{"formula": "beta-Cu2P2O7", "case": "compare: mixture", "xc": "DFT-PBE", "volume per atom (PBE) [Å3/atom]": 11.80, "GGA-PBE formation energy E_form [eV per atom]": -1.566, "maximum atomic magnetic moment (PBE) [μB]": 0.60, "measured": "volume = 10.91 Å³/atom (diffraction)"}
{"formula": "YPt2Pb", "sg": "#194", "case": "compare: mixture", "xc": "DFT-PBE", "volume per atom (PBE) [Å3/atom]": 21.55, "GGA-PBE formation energy E_form [eV per atom]": -0.762}
{"formula": "ordered K0.2Li0.8Br", "sg": "#4", "case": "compare: mixture", "xc": "DFT-PBE", "volume per atom (PBE) [Å3/atom]": 29.11, "GGA-PBE formation energy E_form [eV per atom]": -1.595}
{"formula": "NaCu3S2", "sg": "#111", "case": "compare: mixture", "xc": "DFT-PBE", "volume per atom (PBE) [Å3/atom]": 21.94, "GGA-PBE formation energy E_form [eV per atom]": -0.406}
{"formula": "tetragonal LaVO4", "sg": "I41/amd", "case": "compare: elements", "xc": "DFT-PBE", "volume per atom (PBE) [Å3/atom]": 15.48, "GGA-PBE formation energy E_form [eV per atom]": -3.056, "measured": "LaVO4 (P21/c): volume = 13.91 Å³/atom (diffraction)"}
{"formula": "Li2PtS2", "sg": "#71", "case": "compare: mixture", "xc": "DFT-PBE", "volume per atom (PBE) [Å3/atom]": 18.49, "GGA-PBE formation energy E_form [eV per atom]": -0.894}
{"formula": "MgBe3SiC3", "sg": "P21/m", "case": "compare: mixture", "xc": "DFT-PBE", "volume per atom (PBE) [Å3/atom]": 8.58, "GGA-PBE formation energy E_form [eV per atom]": -0.111}
{"formula": "BaLaAlO4", "sg": "I4mm", "case": "compare: structure", "xc": "DFT-PBE", "volume per atom (PBE) [Å3/atom]": 13.82, "GGA-PBE formation energy E_form [eV per atom]": -3.027}
{"formula": "Mg5Ir2Pt", "sg": "#141", "case": "compare: mixture", "xc": "DFT-PBE", "volume per atom (PBE) [Å3/atom]": 16.30, "GGA-PBE formation energy E_form [eV per atom]": -0.429}
{"formula": "HP-Bi2O3", "sg": "#159", "case": "compare: structure", "xc": "DFT-PBE", "volume per atom (PBE) [Å3/atom]": 16.86, "GGA-PBE formation energy E_form [eV per atom]": -1.148, "measured": "Bi2O3 (P-421c): volume = 16.88 Å³/atom (diffraction); Bi2O3 (P21/c): formation enthalpy = -571 kJ/mol (298 K)"}
{"formula": "Cu2Ni(CN)3", "sg": "Cmc21", "case": "compare: elements", "xc": "DFT-PBE", "volume per atom (PBE) [Å3/atom]": 11.89, "GGA-PBE formation energy E_form [eV per atom]": 0.507, "maximum atomic magnetic moment (PBE) [μB]": 0.77}
{"formula": "PmSmN2", "sg": "#166", "case": "compare: mixture", "xc": "DFT-PBE", "remark": "4f levels left out", "volume per atom (PBE) [Å3/atom]": 16.51, "GGA-PBE formation energy E_form [eV per atom]": -1.421}
{"formula": "HoSeF", "sg": "#129", "case": "compare: structure", "xc": "DFT-PBE", "remark": "4f levels left out", "volume per atom (PBE) [Å3/atom]": 17.66, "GGA-PBE formation energy E_form [eV per atom]": -2.843}
{"formula": "YNi2Ge2", "sg": "#139", "case": "compare: unasked", "xc": "DFT-PBE", "volume per atom (PBE) [Å3/atom]": 16.29, "GGA-PBE formation energy E_form [eV per atom]": -0.697}